L12 Co3Ta, +2% uniaxial strain along [001] / PBEsol / mean density of states in a window of roughly ±0.2 eV centred on E_F 0.996 states/eV per atom / average Fermi velocity 2.512 10⁵ m/s / isotropically averaged Drude plasma energy 4.367 eV / Drude plasma frequency for light polarized in the basal plane 4.359 eV / unscreened plasma frequency along c 4.383 eV / direction-averaged ρλ 9.367 10⁻¹⁶ Ω m²
CaF2-type CoSi2, at 10 GPa / PBEsol / mean density of states in a window of roughly ±0.2 eV centred on E_F 0.321 states/eV per atom / average Fermi velocity 7.785 10⁵ m/s / isotropically averaged Drude plasma energy 6.651 eV / direction-averaged ρλ 8.971 10⁻¹⁶ Ω m²; vs experiment: CoSi2 (Fm-3m) at ambient pressure: plasma energy = 5.8 eV (optical)
AuCu3-type YIn3 (space group Pm-3m), -4.5% biaxial strain in the (001) plane / WC / mean density of states in a window of roughly ±0.2 eV centred on E_F 0.511 states/eV per atom
VMoTiC2 (space group R3m, #160) / PBE / mean density of states in a window of roughly ±0.2 eV centred on E_F 0.417 states/eV per atom
GaRhLi2 (space group F-43m, #216) / optB88-vdW / mean density of states in a window of roughly ±0.2 eV centred on E_F 0.339 states/eV per atom / average Fermi velocity 7.564 10⁵ m/s
MoWC (space group R3m, #160) / WC / mean density of states in a window of roughly ±0.2 eV centred on E_F 0.484 states/eV per atom / average Fermi velocity 5.868 10⁵ m/s
NiCoW2 (space group Pmmm, #47) / r2SCAN / mean density of states in a window of roughly ±0.2 eV centred on E_F 0.634 states/eV per atom / average Fermi velocity 3.998 10⁵ m/s / isotropically averaged Drude plasma energy 5.537 eV / direction-averaged ρλ 9.475 10⁻¹⁶ Ω m²
MoTa2N3 (space group P-6m2, #187), on the lattice of W2MoN3 / r2SCAN / mean density of states in a window of roughly ±0.2 eV centred on E_F 0.345 states/eV per atom
ε-ZrH2 (space group I4/mmm) / PBEsol / mean density of states in a window of roughly ±0.2 eV centred on E_F 0.193 states/eV per atom / average Fermi velocity 4.547 10⁵ m/s / isotropically averaged Drude plasma energy 3.760 eV / Drude plasma frequency for light polarized in the basal plane 3.697 eV / unscreened plasma frequency along c 3.882 eV / direction-averaged ρλ 19.16 10⁻¹⁶ Ω m²
kotulskite (PdTe), -0.75% biaxial strain in the (0001) plane / PBEsol / mean density of states in a window of roughly ±0.2 eV centred on E_F 0.496 states/eV per atom / average Fermi velocity 5.872 10⁵ m/s / isotropically averaged Drude plasma energy 5.867 eV / Drude plasma frequency for light polarized in the basal plane 5.321 eV / unscreened plasma frequency along c 6.829 eV / direction-averaged ρλ 9.553 10⁻¹⁶ Ω m²
face-centered cubic Al, at 20 GPa / PBEsol / mean density of states in a window of roughly ±0.2 eV centred on E_F 0.332 states/eV per atom / average Fermi velocity 14.85 10⁵ m/s / isotropically averaged Drude plasma energy 12.41 eV / direction-averaged ρλ 5.214 10⁻¹⁶ Ω m²; vs experiment: Al (Fm-3m) at ambient pressure: plasma energy = 12.5 eV (298 K, intraband Drude strength, optical), product of resistivity and mean free path = 7.6 10⁻¹⁶ Ω m² (single crystal, by Fuchs' model, residual resistivity against thickness)
HfP2 (space group P6/mmm) / PBE / mean density of states in a window of roughly ±0.2 eV centred on E_F 0.635 states/eV per atom / average Fermi velocity 7.342 10⁵ m/s